compound  symmetry  system  method  remark  result  measured
TiPtSi  F-43m  -  GW (G₀W₀@PBE)  -  calculated bandgap energy 1.28 eV  -
Mn2STe  Pm  +0.75% uniaxial strain along [100]  DFT-PBEsol  doubtful: the gap is so narrow that the bands may be inverted  average electron effective mass 2.66 m_0  -
AlLaO₃  Imma, orthorhombic  -1% uniaxial strain along [001]  MACE-MPA-0+D3(BJ) (machine-learned potential)  -  E(ε) − E(0) 1.094 meV per atom; σ_uniaxial (tensile > 0) -3.213 GPa  -
ordered In₀.₆Al₀.₂Ga₀.₂As  Cm, monoclinic  +0.5% uniaxial strain along [010]  DFT-PBEsol  -  E(ε) − E(0) 0.167 meV per atom; σ_uniaxial (tensile > 0) 0.414 GPa  -
Mo₃W₄  Fmm2, orthorhombic  -  DFT-PBEsol  -  mean atomic volume 15.6 Å^3/atom  -
IrSrPb₂O₆  Fm3̄m, cubic  -  revPBE  -  mean atomic volume 15.9 Å^3/atom  -
GaSr₃PO₇  P6₃mc, hexagonal  on the lattice of Ba3GaPO7  DFT-PBE  -  average electron effective mass 0.45 m_0  -
GaMn₃N  P4/mmm, tetragonal  -3% biaxial strain in the (001) plane  DFT-PBEsol  not the ground state  mean atomic volume 10.0 Å^3/atom  unstrained GaMn3N (Pm-3m): volume 11.85 Å³/atom (diffraction)
Mo₂W₃HfN₆  C2/m, monoclinic  -  SCAN  -  DOS within ~0.4 eV of E_F 0.355 states/eV per atom  -
Co₅Re₃  Pmm2, orthorhombic  on the lattice of Re3Ru5  DFT-PBEsol  doubtful  net spin moment 0.73 μ_B/atom  -
ZrSSe  -  sheet  GLLB-SC  -  harmonic average of the effective mass of holes over crystal directions 0.253 m_0  -
GaZn₂Mg₆N  P4/mmm, tetragonal  -  PET-OMat-S (machine-learned potential)  -  mean atomic volume 20.8 Å^3/atom  -
CaCu2O2  I41/amd  at 15 GPa  DFT-PBE  -  mean atomic volume 11.7 Å^3/atom  -
TaGaSr₂O₆  Fm3̄m, cubic  +2% biaxial strain in the (110) plane  DFT-PBEsol  -  mean atomic volume 12.6 Å^3/atom  unstrained TaGaSr2O6 (I4/m): volume 12.27 Å³/atom (298 K, diffraction)
WMoN2  C2/c  -  DFT-PBEsol  doubtful: the cells may differ in a second way, such as a distortion that only some of them made, so their differences needn't come from the stated change  DOS within ~0.4 eV of E_F 0.452 states/eV per atom  -
PbGeCSi  R3m, rhombohedral  -  DFT-PBEsol  -  unit-cell parameter a 3.134 Å; c 25.06 Å; ρ_calc 7.476 g/cm^3; ⟨d_NN⟩ 2.199 Å; minimum first-shell distance around Si 1.864 Å; longest Si bond length in the first coordination shell 1.864 Å  -
ordered MoSe₀.₅S₁.₅  -  2D slab, -1.6% biaxial strain in its plane  GFN1-xTB (tight binding)  -  E(ε) − E(0) 5.366 meV per atom; average in-plane stress (tensile positive) -1.764 N/m  -
Ga₂In₄P₃As₃  Cm, monoclinic  -0.5% biaxial strain in the (001) plane  optB86b-vdW  doubtful: the gap is so narrow that the bands may be inverted  harmonic average of the effective mass of holes over crystal directions 0.059 m_0  -
Sn2OF2  C2/m  +1% biaxial strain in the (001) plane  r²SCAN+rVV10  doubtful: the k-points may have missed a band edge, or a crossing of bands  harmonic average of the effective mass of holes over crystal directions 0.992 m_0  -
Tl₆Mo  Fm3̄m, cubic  -  DFT-PBEsol  -  DOS within ~0.2 eV of E_F 0.982 states/eV per atom  -
MoRb₂PAs  Immm, orthorhombic  -  SevenNet-0 (machine-learned potential)  -  isotropic shear modulus μ (Hill approximation) 22.41 GPa; Young's modulus E in the Hill approximation 57.75 GPa  -
layered LiCoO2  R-3m  +1% uniaxial strain along [0001]  vdW-DF-cx  -  lowest q = 0 optical phonon frequency ν_opt (minus sign if imaginary) 288.5 cm-1  -
Pb2SSe  P3m1  -  SevenNet-0 (machine-learned potential)  -  lowest q = 0 optical phonon frequency ν_opt (minus sign if imaginary) -32.13 cm-1  -
ZnTlY₃P₄  P4̄3m, cubic  +0.8% uniaxial strain along [111]  DFT-PBE  -  mean atomic volume 30.3 Å^3/atom  -
ordered W₀.₅Mo₀.₅S₂  -  2D slab, +0.8% uniaxial strain along a shortest lattice vector  GFN1-xTB (tight binding)  -  E(ε) − E(0) 0.574 meV per atom; uniaxial membrane stress (negative in compression) 0.742 N/m  -
LaAu2  P6/mmm  -  DFT (LDA)  -  DOS within ~0.2 eV of E_F 0.786 states/eV per atom; mean carrier speed at the Fermi energy 4.511 10⁵ m/s  -
ordered Mg₀.₇₅Zn₀.₂₅O  R3̄m, rhombohedral  -2% biaxial strain in the (0001) plane  rigid-ion Morse (force field)  -  E(ε) − E(0) 8.824 meV per atom; mean in-plane stress (negative in compression) -7.774 GPa  -
B1-MoN  -  -  optB88-vdW  -  heat of formation -0.25 eV per atom  MoN (phase not stated): formation enthalpy -17 kcal/mol, or -0.369 eV/atom
BaSb₂O₆  P3̄1m, trigonal  -  DFT-PBE  -  calculated bandgap energy 3.13 eV  -
Ni4AgZn5  P4/mmm  +0.75% uniaxial strain along [110]  DFT-PBE  -  mean atomic volume 12.9 Å^3/atom  -
Sr3HfTi2O9  P4/mmm  +1% biaxial strain in the (001) plane  DFT-PBE  -  calculated bandgap energy 1.76 eV  -
α-CsPbI3  Pm-3m  at 4 GPa  GW (G₀W₀@PBE)  -  calculated lowest direct bandgap 1.545 eV  -